Calculated properties

alpha-lithium oxide, +1.5% uniaxial strain along [001] by r2SCAN+D4 => lowest optical phonon at the zone centre (negative if imaginary) 454.6 cm⁻¹, mean electronic relative permittivity 2.737, long-wavelength refractive index (mean over directions) 1.654, birefringence (extraordinary less ordinary index) -0.001 [expt.: unstrained Li2O (Fm-3m): electronic permittivity 2.68 (infrared reflectivity), refractive index 1.644 (at 589.3 nm, 293 K)]
ScTiPtGa [P4mm] by HSE12 => lowest optical phonon at the zone centre (negative if imaginary) 97.45 cm⁻¹
MnGa [P213] by r²SCAN => lowest optical phonon at the zone centre (negative if imaginary) 58.37 cm⁻¹
monoclinic Sn3S2Se4 [Cm, #8], +0.5% biaxial strain in the (001) plane by r2SCAN+D3(BJ) => lowest optical phonon at the zone centre (negative if imaginary) 53.83 cm⁻¹
ramsdellite TiO2 [Pnma], at 5 GPa by HISS => lowest optical phonon at the zone centre (negative if imaginary) 73.00 cm⁻¹
rhombohedral Lu2NO [R-3m, #166] by GGA-PBEsol => lowest optical phonon at the zone centre (negative if imaginary) 119.0 cm⁻¹, resistivity from phonons at 300 K (in the basal plane) 11.05 μΩ cm, resistivity from phonons at 300 K (along c) 13.06 μΩ cm, electron-phonon coupling constant λ 0.383, electrons' mean free path at 300 K 10.51 nm
monoclinic magnesium sulfide (Mg6S5) [C2/m, #12] by PET-MAD-S 1.6+D3(BJ) (machine-learned potential) => lowest optical phonon at the zone centre (negative if imaginary) 102.1 cm⁻¹, mean lattice thermal conductivity at 300 K 3.549 W/(m K), mean lattice thermal conductivity at 300 K with a single isotope of each element 3.585 W/(m K)
dehydroxylated pyrophyllite (Al2Si4O11) [P-1, #2], +1.5% biaxial strain in the (001) plane by r2SCAN+D3(BJ) => lowest optical phonon at the zone centre (negative if imaginary) 94.00 cm⁻¹
hexagonal intermetallic TaCu2 [P63/mmc, #194] by PET-OMat-S (machine-learned potential) => lowest optical phonon at the zone centre (negative if imaginary) -67.33 cm⁻¹
trigonal titanium niobium carbide (Ti5NbC3) [P31m, #157] by PET-OMAD-S (machine-learned potential) => lowest optical phonon at the zone centre (negative if imaginary) 215.4 cm⁻¹
trigonal magnesium mercury zinc oxide (MgHgZn2O4) [P3m1, #156] by r²SCAN => lowest optical phonon at the zone centre (negative if imaginary) 19.05 cm⁻¹
cubic intermetallic ZrRu2Sn [Fm-3m, #225], +0.5% biaxial strain in the (001) plane by rev-vdW-DF2 => lowest optical phonon at the zone centre (negative if imaginary) 178.7 cm⁻¹